{"compound": "trigonal InAl₃As₂Bi₂", "space_group": "P3m1", "method": "r2SCAN50", "calculated VBM–CBM gap [eV]": 1.21}
{"compound": "hexagonal calcium iridate (CaIrO₃)", "space_group": "P6₃22", "system": "+1% biaxial strain in the (0001) plane", "method": "HISS", "calculated VBM–CBM gap [eV]": 0.00, "experimental value": "unstrained CaIrO3 (post-perovskite, Cmcm): band gap 0.34 eV (resistivity)"}
{"compound": "orthorhombic Hf₃Si", "space_group": "Pmmn", "method": "vdW-DF2", "calculated VBM–CBM gap [eV]": 0.00}
{"compound": "orthorhombic Ni₄Pt₃", "space_group": "Imm2", "method": "r2SCAN", "calculated VBM–CBM gap [eV]": 0.00}
{"compound": "PbBiTe3", "space_group": "P21/m", "system": "on the lattice of GeBiTe3", "method": "HSE06", "calculated VBM–CBM gap [eV]": 0.00}
{"compound": "tetragonal rutile vanadium dioxide", "system": "+2.25% shear strain between [110] and [001]", "method": "PBEsol+DMFT", "calculated VBM–CBM gap [eV]": 0.00, "experimental value": "unstrained VO2 (P21/c): band gap 0.6 eV"}
{"compound": "h-zirconium ruthenium phosphide", "system": "+0.5% biaxial strain in the (11-20) plane", "method": "LAK", "calculated VBM–CBM gap [eV]": 0.00, "experimental value": "unstrained ZrRuP (P-62m): band gap 0 eV (a metal, no gap)"}
{"compound": "tetragonal Pd₁₂In₃Sn", "space_group": "P4/mmm", "method": "HSEsol", "calculated VBM–CBM gap [eV]": 0.00}
{"compound": "cubic NbRh₄Al", "space_group": "F4̄3m", "system": "on the lattice of NbCo4Al", "method": "HSE06", "calculated VBM–CBM gap [eV]": 0.00}
{"compound": "hexagonal Sc₃Ga", "space_group": "P6₃/mmc", "method": "TPSS", "calculated VBM–CBM gap [eV]": 0.00}
{"compound": "trigonal Ta₂Ru₇Co", "space_group": "P3m1", "method": "PBEsol", "calculated VBM–CBM gap [eV]": 0.00}
{"compound": "Sr2Y2O5", "space_group": "P4/mmm", "method": "HSE06", "calculated VBM–CBM gap [eV]": 3.51}
{"compound": "GeCl2Br2", "space_group": "C2/c", "system": "at 6 GPa", "method": "DD-RSH-CAM", "calculated VBM–CBM gap [eV]": 5.55}
{"compound": "trigonal YGeTaO₆", "space_group": "P3̄1c", "method": "HSE06", "calculated VBM–CBM gap [eV]": 5.31}
{"compound": "CsRbZn2Bi2", "space_group": "P4mm", "method": "mBEEF", "calculated VBM–CBM gap [eV]": 0.00}
{"compound": "cubic Ca₂HfFeO₆", "space_group": "Fm3̄m", "system": "on the lattice of Ba2HfFeO6", "method": "HSE12", "calculated VBM–CBM gap [eV]": 0.00}
{"compound": "Sr4Te3S", "space_group": "Pm-3m", "method": "r2SCAN", "calculated VBM–CBM gap [eV]": 2.27}
{"compound": "monoclinic C₁₂H₁₆CdN₂O₈", "space_group": "C2/m", "method": "HSE06+D3(BJ)", "calculated VBM–CBM gap [eV]": 4.90}
{"compound": "cubic Rh₂AgGe", "space_group": "Pm3̄m", "method": "HSE06", "calculated VBM–CBM gap [eV]": 0.00}
{"compound": "monoclinic ZrTi₂GeO₈", "space_group": "Cm", "system": "at 5 GPa", "method": "LDA", "calculated VBM–CBM gap [eV]": 2.53}
{"compound": "rhombohedral Ni₃N₂", "space_group": "R3̄c", "system": "on the lattice of Cr3N2", "method": "r2SCAN", "calculated VBM–CBM gap [eV]": 0.00}
{"compound": "tetragonal CoTi₃Cu₄", "space_group": "P4mm", "method": "PBEsol+SOC", "calculated VBM–CBM gap [eV]": 0.00}
{"compound": "hexagonal V₂MoSe₆", "space_group": "P6̄m2", "system": "+1% uniaxial strain along [11-20]", "method": "HSE06", "calculated VBM–CBM gap [eV]": 0.31}
{"compound": "Hg3Zn2S5", "space_group": "Cm", "system": "on the lattice of Hg3Zn2Se5", "method": "AM05", "calculated VBM–CBM gap [eV]": 0.28}